| Compound | Space group | observed | Theory | Result |
|---|---|---|---|---|
| cubic Rh | Fm-3m | shear modulus = 153 GPa, Young's modulus = 378.54 GPa, C11 = 413 GPa (fcc, 300 K), C12 = 194 GPa (single crystal), C44 = 184.1 GPa (single crystal, 300 K) | PBE | N(E) within ~0.4 eV of EF 1.478 states/eV per atom; arithmetic mean of the Voigt and Reuss shear moduli 149.1 GPa; VRH-averaged elastic modulus E 373.8 GPa; second-order elastic constant C11 405.2 GPa; second-order elastic constant C12 177.4 GPa; second-order elastic constant C44 178.4 GPa |
| LaCd | R-3m | - | r²SCAN | N(E) within ~0.4 eV of EF 1.058 states/eV per atom |